Calculated properties

Within r2SCAN+D4, monoclinic HSBr (space group P21, No. 4) is found to have an atomic volume of 20.6 Å³ per atom.
Within GGA-PBE, tetragonal LaCo2Ge2 (space group I4/mmm, No. 139) is found to have an atomic volume of 17.4 Å³ per atom.
Within HSE06, orthorhombic LiGe2N3 (space group Cmc21, No. 36) is found to have an atomic volume of 11.0 Å³ per atom.
Within r2SCAN+U, monoclinic MnReO4 (space group C2/m, No. 12) is found to have an atomic volume of 11.2 Å³ per atom.
SrAgP (space group P63/mmc) was studied in HSE06, where its atomic volume equals 23.6 Å³ per atom.
monoclinic NaNiFeF7 (space group C2/c, No. 15) was studied in r2SCAN+U, where its atomic volume equals 13.5 Å³ per atom.
Within r²SCAN, SrIr3Sn4 (space group P4/mmm) is found to have an atomic volume of 22.0 Å³ per atom.
CaLaTi2O6 (space group R32) was studied in r²SCAN, where its atomic volume equals 11.8 Å³ per atom.
orthorhombic Sr4Fe4O11 (space group Cmmm, No. 65) was studied in r²SCAN, where its atomic volume equals 12.1 Å³ per atom. As measured, it has a volume of 12.17 Å³/atom (diffraction).
Within r²SCAN, Y3ZrSb5 (space group P63/mcm) is found to have an atomic volume of 26.2 Å³ per atom.
trigonal Rb2WF6 (space group P-3m1, No. 164) was studied in r2SCAN+U, where its atomic volume equals 16.7 Å³ per atom.
hexagonal calcium hydride was studied in r2SCAN+rVV10, where its atomic volume equals 11.0 Å³ per atom. When CaH2 (Pnma) is measured, the volume is 12.25 Å³/atom (150 K, diffraction).
monoclinic PdIF (space group Pc, No. 7) was studied in r2SCAN+rVV10, where its atomic volume equals 20.5 Å³ per atom.
Tl2BaSnTe4 (space group I-42m) was studied in r2SCAN+rVV10, where its atomic volume equals 35.1 Å³ per atom.
tetragonal SrCoN (space group P42/mmc, No. 131) was studied in r²SCAN, where its atomic volume equals 16.9 Å³ per atom.
Within r²SCAN, Ca3GeN (space group Pm-3m) is found to have an atomic volume of 22.0 Å³ per atom. In the lab, Ca3GeN (Pm-3m) shows a volume of 21.53 Å³/atom (diffraction).